Q: What does r2SCAN meta-GGA give for Lu2SCl4 [P-1]?
A: The bulk modulus B is 13 GPa.

Task: estimate the DFT (PBEsol) result for LuAlO3 perovskite.
Answer: total magnetic moment per atom 0.0 μB per atom

Task: estimate the r2SCAN meta-GGA result for KBiTeO6 [P312].
Answer: enthalpy of formation -1.2 eV atom⁻¹

Task: estimate the r2SCAN meta-GGA result for cubic MgZrF6.
Answer: rigidity modulus 39 GPa and Young's modulus 102 GPa

Q: What does HSE06 hybrid DFT give for Ba3Ge4Se [I4/mcm]?
A: The calculated minimum direct band gap is 0.83 eV and the calculated band gap including spin-orbit coupling is 0.84 eV.

Q: What does r2SCAN meta-GGA give for the (010) MnP-type IrSi surface [Pnma]?
A: The surface energy is 2.0 J/m^2.

Task: estimate the r2SCAN meta-GGA result for ThPaN2 [P4/mmm].
Answer: rigidity modulus 100 GPa and Young's modulus 258 GPa

Task: estimate the r2SCAN meta-GGA result for ThPd3Be2 [P6/mmm] (remark: with spin-orbit coupling).
Answer: E_hull (compound itself excluded from the hull) 33 meV atom⁻¹

Task: estimate the r2SCAN meta-GGA result for La3ThRu6Os2 [R-3m].
Answer: calculated band gap 0.0 eV

Task: estimate the r2SCAN meta-GGA result for VB2 [R-3m].
Answer: calculated density 4.85 g/cm³, E_hull (compound itself excluded from the hull) 97 meV atom⁻¹, cohesion energy 6.36 eV atom⁻¹ and DOS at the Fermi level 0.15 per eV per atom
As measured, VB2 (P6/mmm) has a cohesive energy of 438.2 kcal/mol (derived from formation enthalpy at 298 K). As measured, VB2 (hexagonal, P6/mmm) has a density of 5.06 g/cm³.

Q: What does r2SCAN meta-GGA give for BeSi2B2 [P6_3mc]?
A: The volume is 11 A^3/atom.

Task: estimate the r2SCAN+rVV10 result for Th3Mg4Sn2As8 [R-3m].
Answer: volume 24 A^3/atom

Task: estimate the r2SCAN meta-GGA result for Sr2Zr3N5 [P6_3/mmc].
Answer: volume 14 A^3/atom

Task: estimate the r2SCAN meta-GGA result for In2Ti2O7 [C2/m].
Answer: total magnetic moment per atom 0.0 μB per atom

Task: estimate the r2SCAN+rVV10 result for CsHg2AuSi2Te6 [P2/c].
Answer: E_hull (compound itself excluded from the hull) 87 meV atom⁻¹

Task: estimate the the RPA on formation and cohesion (on r2SCAN's orbitals) result for Mg2NiRh [Fm-3m].
Answer: ΔE_f^RPA -0.32 eV atom⁻¹ and E_coh (RPA) 3.48 eV atom⁻¹

Task: estimate the HSE06 hybrid DFT result for KYO2 [P6_3/mmc].
Answer: calculated band gap 5.7 eV

Task: estimate the r2SCAN meta-GGA result for CuAlO2 [P6_3/mmc].
Answer: volume 10 A^3/atom
As measured, CuAlO2 (R-3m) has a volume of 10.04 Å³/atom (diffraction).

Q: What does r2SCAN meta-GGA give for Li2SnO3 [Fddd]?
A: The total magnetic moment per atom is 0.0 μB per atom.

Task: estimate the r2SCAN meta-GGA result for NaBiTi2O6 [Amm2].
Answer: volume 12 A^3/atom

Q: What does a fit to the RPA's screening (on r2SCAN's bands) give for Ba2AuBi [Fm-3m]?
A: The screening parameter is 1.15 Å⁻¹.

Q: What does r2SCAN+rVV10 give for NaGaTe2 [Fdd2]?
A: The total magnetic moment per atom is 0.0 μB per atom.

Q: What does HSE06 hybrid DFT give for o-MgB12C2?
A: The calculated minimum direct band gap is 3.11 eV.

Q: What does r2SCAN meta-GGA give for Ti4Pt2B9 [P3m1]?
A: The calculated density is 7.91 g/cm³, the E_hull (compound itself excluded from the hull) is 67 meV atom⁻¹, the cohesion energy is 6.60 eV atom⁻¹ and the DOS at the Fermi level is 0.18 per eV per atom.

Task: estimate the r2SCAN meta-GGA result for Ba2MoO3F4 [Cc].
Answer: enthalpy of formation -3.4 eV atom⁻¹

Q: What does HSE06 hybrid DFT give for KNaSr4Ti4Ta2N12 [P4/nmm]?
A: The calculated band gap is 1.3 eV.

Task: estimate the r2SCAN meta-GGA result for Mn6Si2B [P-62m].
Answer: elongation of the crystal's equilibrium form 1, flatness of the crystal's equilibrium form 1.02, relative area of the most exposed facet family in the Wulff construction 39 %, area-weighted mean surface energy from the Wulff construction 1.95 J/m^2, formation energy of a 5 nm nanoparticle -0.122 eV atom⁻¹ and sphericity Ψ of the equilibrium particle shape 0.96

Q: What does r2SCAN+rVV10 give for Ra3ZnTe4 [Pnma]?
A: The total magnetic moment per atom is 0.0 μB per atom.

Q: What does r2SCAN+rVV10 give for NaCaHO [Pm]?
A: The total magnetic moment per atom is 0.0 μB per atom.

Task: estimate the r2SCAN meta-GGA result for RhIr2O6 [P42/mnm].
Answer: enthalpy of formation -1.0 eV atom⁻¹

Task: estimate the r2SCAN meta-GGA result for the (10-14) surface of YHfN2 [R-3m].
Answer: surface energy 1.4 J/m^2

Task: estimate the r2SCAN+U, at the ground state's structure result for Cs2BaSrBr6 [P2_1/c].
Answer: estimated E_C − E_5d(Ce³⁺) 1.84 eV